* monoclinic ordered Sc₀.₆Al₀.₄N (space group C2/m), neutral vacant Sc site (Va_Sc) (site 1 of 2), 30-atom cell, from the pure elements: DFT (PBEsol) formation energy 9.2 eV
* stannite Cu₂CdGeSe₄, Co dopant on a Cu site (Co_Cu), 1 in 8: DFT (PBE) (remark: doubtful: the moment doesn't fit the electron count, so bands are partly filled on this k-mesh) net spin moment of the cell 2.322 μB, largest spin moment on one atom 1.801 μB
* MoSeTe (space group R3m), sheet, 4 layers: PBE+D3(BJ) mean distance to the nearest neighbour 2.598 Å, height between the outermost atoms 23.14 Å, mean spacing of the layers 6.549 Å
* monoclinic ordered Zr₀.₅Ti₀.₅O₂(010) surface (space group P2/c), 11.0 Å film: vdW-DF-cx electron affinity 3.1 eV
* Ga4TeSe2S (space group P3m1), neutral Ga-on-Te antisite, 32-atom cell: PBE+D3(BJ) (remark: doubtful: the moment doesn't fit the electron count, so bands are partly filled on this k-mesh) net spin moment of the cell 0.781 μB, largest spin moment on one atom 0.061 μB
* monoclinic O3 Pb2(010) surface (space group P2₁/c), 11.5 Å film: WC ionization potential 5.1 eV
* Ti (space group P6/mmm): DFT (PBE) volume 17 Å³ per atom [expt.: Ti (P63/mmc): volume 17.64 Å³/atom (diffraction)]
* monoclinic Ge2 Ni1 Ru1(001) surface (space group P2₁), 4.7 Å film: DFT (PBEsol) (remark: doubtful) density of states within about 0.2 eV of the Fermi level 0.467 states/eV per atom
* rhombohedral Bi2 Ge1 Te4 (space group R3m), neutral vacant Bi site (Va_Bi) (site 1 of 2), 28-atom cell, from the pure elements: rVV10 formation energy 1.8 eV
* rhombohedral Bi1 Na1 S2(112̄0) surface (space group R3̄m), 6.0 Å film: HSE06@PBE electron affinity 3.8 eV
* Ti2ZnSn (space group Pmmm), (110) surface, 7.1 Å film: DFT (r2SCAN) work function 4.2 eV
* tetragonal ordered Mg₀.₅Cd₀.₂₅Zn₀.₂₅S (space group I4̄2m), Mn dopant on a Zn site (Mn_Zn), under +1.2% of biaxial strain in the (001) plane, 1 in 4: SevenNet-0 (machine-learned potential) substitution energy 0.4 eV
* rhombohedral ordered In₀.₅Al₀.₅As₀.₅Sb₀.₅ (space group R3m), neutral In antisite on the As site (In_As), 28-atom cell, from the pure elements: AM05 (remark: doubtful: it includes the strain energy of another functional's geometry) formation energy 1.0 eV
* trigonal C2 F1 Sc3 (space group P3̄m1): DFT (r2SCAN) lattice constant a 3.337 Å, lattice constant c 8.232 Å
* Br6 Ge1 Mg1, Sn dopant on a Ge site (Sn_Ge) in a sheet, 1 in 4: HSE06@PBE calculated widest gap near the Fermi level 3.377 eV, calculated gap between filled and empty levels 2.622 eV
* zinc-blende ZnSe (space group F4̄3m): DFT (PBE) volume 24 Å³ per atom [expt.: volume 22.76 Å³/atom (diffraction)]
* trigonal ordered Cd₀.₅Hg₀.₅Te(112̄0) surface (space group P3m1), 9.2 Å film: DFT (r2SCAN) ionization potential 5.4 eV
* 2H-SiC (space group P63mc), (10-10) surface, 10.7 Å film, hydrogen-capped: DFT (PBEsol) calculated band gap 2.6 eV [expt.: bulk SiC (2H, P63mc): band gap 3.2 eV]
* tetragonal As2 Ba1 Co1 Ni1 (space group I4̄m2): DFT (LDA) net magnetic moment 0.1 μB per atom
* Y3InN4 (space group Pm-3m): r2SCAN+rVV10 energy of mixing from YN and InN in the Fm-3m structure 28.70 meV/atom
* HfTiV2O8 (space group Pm): revTPSS net magnetic moment 0.2 μB per atom
* tetragonal Al1 Ga2 P3 (space group I4̄m2): DFT (PBEsol) calculated widest gap near the Fermi level 1.472 eV, calculated gap between filled and empty levels 1.472 eV
* tetragonal As2 Cu4 P2 Ti1 (space group P4/mmm), neutral As antisite on the Ti site (As_Ti), 36-atom cell: DFT (PBEsol) mean outward shift of the defect site's first shell of neighbours 0.056 Å, largest shift of a host atom 0.091 Å
* monoclinic ordered Sn₀.₅Ge₀.₅S₀.₅Se₁.₅ (space group Cm), two-dimensional crystal, 4 layers: PBE+D3(BJ) (remark: doubtful) ionization potential 6.0 eV